Q: What does HSE03 give for the (11-20) surface of Al3PAs2 in P3m1 (7.9 Å film)?
A: The E_vac − E_VBM is 5.85 eV.

Q: What does PBE give for the (100) surface of ordered Ta0.5Nb0.5C in C2/m (9.0 Å film)?
A: The work function Φ is 3.50 eV.

Q: What does PBEsol+D3 give for Ga3AsSb2 in Cm?
A: The theoretical ε(lowest unoccupied) − ε(highest occupied) is 0.000 eV.

Q: What does PBE+D3(BJ) give for Ta substituting for Mo in WMoS2Te2 in P-6m2 (1 in 4)?
A: The length of lattice vector a is 3.318 Å, the lattice constant c is 12.82 Å, the doped-site bond distance d_avg, averaged over the 6 nearest neighbours is 2.467 Å and the relative change in mean atomic volume is 0.248 %.

Q: What does PBE give for ScInO3 in R3c (remark: doubtful: it includes the strain energy of another functional's geometry)?
A: The E_f is -2.51 eV/atom.

Q: What does PBE give for a (10-11)-cut slab of Sb (about 11 Å thick)?
A: The length of lattice vector a is 4.377 Å, the cell length b is 8.066 Å, the nearest-neighbor distance averaged over all atoms is 2.968 Å and the vertical distance between the top and bottom atoms is 8.963 Å.

Task: estimate the PBEsol result for La2O2Se in P-3m1.
Answer: length of lattice vector a 4.047 Å and lattice constant c 7.094 Å
Measurements on it find a = 4.07, c = 7.124 Å (diffraction).

Q: What does r²SCAN give for the (110) surface of NaCl (18.1 Å film)?
A: The CBM depth below vacuum is 1.44 eV.
Experiment gives NaCl (Fm-3m) an electron affinity of 0.8 eV (published photoelectric threshold minus luminescence-excitation gap).

Q: What does PET-OMat-S+D3(BJ) (machine-learned potential) give for MnReS4 in P-1?
A: The volume per atom is 16.7 A^3/atom.

Q: What does MS2 give for the (100) surface of Ga2AlAs2Sb in I-4m2 (4.2 Å film)?
A: The CBM depth below vacuum is 3.94 eV.

Q: What does PBE+D3(BJ) give for an arsenic dopant on a tellurium site (As_Te) in ordered CdSe0.5Te0.5 in P3m1 (1 in 9)?
A: The theoretical maximum bandgap in the neighbourhood of the Fermi energy is 0.306 eV and the theoretical ε(lowest unoccupied) − ε(highest occupied) is 0.000 eV.

Task: estimate the LDA result for a (110)-cut slab of CuInAl (about 9 Å thick, with Tl for the outermost In).
Answer: work function Φ 4.45 eV

Q: What does PBEsol give for ordered CdS0.25Se0.75 in Pm?
A: The length of lattice vector a is 6.934 Å, the cell length b is 4.250 Å, the lattice constant c is 7.362 Å and the lattice angle β of the conventional cell is 90.03 deg.

Task: estimate the PBEsol result for the (100) surface of VNbO4 in I-4m2 (5.8 Å film).
Answer: density of states N(E) averaged over approximately EF ± 0.2 eV 0.308 states/eV per atom, spin polarization near EF 40.85 % and largest on-site spin moment 1.370 μB

Q: What does PBEsol give for a scandium dopant on a molybdenum site (Sc_Mo) in TiMoCoAl5 in P4/mmm (1 in 4)?
A: The density of states N(E) averaged over approximately EF ± 0.4 eV is 0.656 states/eV per atom, the spin polarization near EF is 5.40 %, the net spin magnetization integrated over the cell is 1.347 μB and the largest on-site spin moment is 0.922 μB.

Task: estimate the PBE result for an aluminum dopant on a tin site (Al_Sn) (site 5 of 6) in Sn6Ge3Si5 in P1 (1 in 12) (remark: doubtful).
Answer: density of states N(E) averaged over approximately EF ± 0.4 eV 0.120 states/eV per atom

Task: estimate the r2SCAN+rVV10 result for neutral zirconium on the tin site (Zr_Sn) in ZrSnS2Se2 in P3m1 (24-atom cell, from the pure elements) (remark: doubtful: it includes the strain energy of another functional's geometry).
Answer: defect formation enthalpy ΔHf -3.10 eV

Task: estimate the PBEsol result for a neutral native nitrogen interstitial (N_i) in chalcopyrite BeSiN2 in I-42d (32-atom cell, from the pure elements).
Answer: defect formation enthalpy ΔHf 5.67 eV

Task: estimate the r²SCAN result for an antimony dopant on a germanium site (Sb_Ge) (site 3 of 3) in ordered Ge1.5Si1.5N4 in Pm (1 in 6) (remark: doubtful: it includes the strain energy of another functional's geometry).
Answer: substitution energy 4.46 eV

Task: estimate the LDA result for a neutral vacant silicon site (Vac_Si) (site 2 of 2) in PtPdSi2 in Pmn2_1 (under +1.6% of biaxial strain in the (001) plane (on the ordered crystal's own axes), 32-atom cell).
Answer: average outward displacement of the defect's nearest neighbors 0.011 Å and largest atomic shift in the host crystal 0.117 Å

Q: What does LDA give for a neutral copper interstitial defect (Cu_i) in Pb6SSe3Te2 in P3m1 (48-atom cell)?
A: The theoretical ε(lowest unoccupied) − ε(highest occupied) is 0.000 eV.

Task: estimate the rigid-ion Morse (force field) result for the (100) surface of Mg3Zn2O5 in C2/m (8.7 Å film).
Answer: specific surface energy 2.77 J m⁻²

Q: What does PBEsol give for the (100) surface of LaCuSb2 in P4/nmm (4.3 Å film)?
A: The specific surface energy is 0.89 J m⁻².

Task: estimate the rev-vdW-DF2 result for AuSn2 in I4/mmm.
Answer: E_f 0.00 eV/atom
Experiment gives AuSn2 (Pbca) a formation enthalpy of -10.14 kcal/mol (298.15 K).